DFT results

When B19 TiPt (Pmma) is calculated with BEEF-vdW, the total magnetic moment per atom is 0.00 μ_B/atom.

When spinel Fe2GeO4 is calculated with RPBE, the total magnetic moment per atom is 1.14 μ_B/atom.

When Fe3P (I-4) is calculated with r2SCAN+D4, the total magnetic moment per atom is 1.73 μ_B/atom. In experiments on it, the saturation moment per atom is 1.381 μB (magnetization extrapolated to infinite field and 0 K).

When fcc Ir is calculated with HSE06+D3, the total magnetic moment per atom is 0.00 μ_B/atom.

We ran HSE06+D3 on monoclinic LaVI5O16 (P21/c) and found that its total magnetic moment per atom is 0.04 μ_B/atom.

We ran vdW-DF-cx on spinel CdCr2O4 (Fd-3m) (remark: in its own antiferromagnetic order) and found that its total magnetic moment per atom is 0.00 μ_B/atom.

When V2CAs MAX phase is calculated with PBE0, the total magnetic moment per atom is 0.00 μ_B/atom.

We ran r2SCAN+rVV10 on orthorhombic MgCr2O4 (Cmcm) (remark: in its own antiferromagnetic order) and found that its total magnetic moment per atom is 0.00 μ_B/atom.